First-principles data

Compound, Space group, System, Theory, Remark, Result, measured
CaSO₄, "F4̄3m, No. 216", +1% uniaxial strain along [001], PBE+D3(BJ), -, ΔE vs. the undeformed cell 0.061 meV atom⁻¹; uniaxial normal stress (compression negative) 0.079 GPa, -
CdZn3S4, P3m1, +3% biaxial strain in the (0001) plane, PBE0@PBE, -, calculated band gap 3.3 eV, "Cd0.25Zn0.75S (alloy, P63mc): band gap = 3.2 eV (film, optical absorption)"
RbKTa₂O₆, "Amm2, No. 38", -, PBE, -, formation energy per atom -2.7 eV/atom, -
Mn₃TeO₆, "R3̄, No. 148", -1% uniaxial strain along [11-20], MACE-MPA-0 (machine-learned potential), -, volume per atom 13 Å^3/atom, "unstrained Mn3TeO6 (R-3): volume = 12.11 Å³/atom (293 K, diffraction)"
BaCaZr₂O₆, "P4/mmm, No. 123", on the lattice of BaSrZr2O6, PBEsol, doubtful, harmonic average of the effective mass of holes over crystal directions 1.267 m_e, -
marcasite FeS2, Pnnm, -, MS2, -, electron effective mass m* 0.83 m_e, -
MoCo3, Pm-3m, -, SevenNet-0 (machine-learned potential), -, lowest optical-branch frequency at the BZ center (negative for an imaginary mode) 138.1 cm^-1, -
Ti₂V₂Si₃Pd, "Pm, No. 6", -, TPSS, -, calculated band gap 0.0 eV, -
Hg₂SeTe, "P4̄m2, No. 115", -, Stillinger-Weber (force field), -, volume per atom 31 Å^3/atom, -
Ga4Se3S, P3m1, +1.8% shear strain between [11-20] and [0001], vdW-DF, -, harmonic average of the effective mass of holes over crystal directions 0.270 m_e, -
NbSnS₄, "C2/m, No. 12", -, rev-vdW-DF2, -, D_calc 4.354 g/cm³; mean nearest-neighbour distance 2.500 angstrom; a-axis length 13.00 angstrom; b 3.541 angstrom; c 6.485 angstrom; lattice angle β of the conventional cell 119.7 degrees, -
TiSiO4, Cmmm, +1% biaxial strain in the (001) plane, LDA, -, volume per atom 9 Å^3/atom, -
LuF₃, "P3̄m1, No. 164", at 8 GPa, HSE06@PBE, -, calculated band gap 10.1 eV, -
Sr₂TiRuO₆, "I4/m, No. 87", -, LDA, -, calculated band gap 0.0 eV, -
CsW₂Se₆, "Fd3̄m, No. 227", -, PBE, -, formation energy per atom -0.2 eV/atom, -
Ga7N2P5, R3m, -, GFN1-xTB (tight binding), -, lowest optical-branch frequency at the BZ center (negative for an imaginary mode) 39.25 cm^-1, -